Nb₃₃B₆N₁₄ (P321) / r²SCAN / volume: 13.0 Å³ per atom
Ba₂LaAg₂ (P2₁/m) / r²SCAN / volume: 36.6 Å³ per atom
NdScTe3 (C2/m), no spin / r2SCAN+rVV10 / volume: 31.0 Å³ per atom
Si₂N₃H (P6₃/m) / r2SCAN+rVV10 / volume: 12.3 Å³ per atom
CoPdZn₂ (Fm3̄m) / GGA-PBEsol / volume: 12.5 Å³ per atom
YIn₄N₅ (Pnma) / r²SCAN / volume: 15.7 Å³ per atom
Sc₂₄Ru₁₂Cd₅Zn₇ (P4mm) / r2SCAN+rVV10 / volume: 17.8 Å³ per atom
NaSr3RuO6 (R-3c) / r²SCAN / volume: 14.0 Å³ per atom; vs expt.: volume = 13.94 Å³/atom (diffraction)
ErFe₃N₄ (Pnma), no spin / r²SCAN / volume: 10.3 Å³ per atom
PbSi6 (Cmcm) / r²SCAN / volume: 19.5 Å³ per atom
Co₅AsO₈ (C2/m) / r2SCAN+U / volume: 10.5 Å³ per atom
Ba₂Fe₂O₅ (Ama2) / HSE / volume: 15.0 Å³ per atom
FeCoIr2 (I-4m2) / r²SCAN / volume: 12.9 Å³ per atom
AlTiTaO₆ (P321) / r²SCAN / volume: 10.2 Å³ per atom
ZnBeSe₂ (Pna2₁) / r2SCAN+rVV10 / volume: 19.6 Å³ per atom
CaMgBe4P4 (P2/m) / r²SCAN / volume: 15.2 Å³ per atom
Co₆Ir (R3̄m) / r²SCAN / volume: 11.6 Å³ per atom
Ta₉W₃Fe₁₄ (R3m) / r²SCAN / volume: 14.0 Å³ per atom
Mg2Ni6Si5 (Pm-3) / r²SCAN / volume: 12.1 Å³ per atom
Hf₂VN₄ (P6₃/mmc) / r²SCAN / volume: 11.6 Å³ per atom
Ga₂GeSb (I4/mmm) / r2SCAN+rVV10 / volume: 21.4 Å³ per atom
TiMo₆Se₆S₂ (R3̄) / r²SCAN / volume: 19.3 Å³ per atom
TiTaN₃ (Cmcm) / r²SCAN / volume: 12.4 Å³ per atom
YFeAsO6 (Pna21) / r2SCAN+U+rVV10 / volume: 10.6 Å³ per atom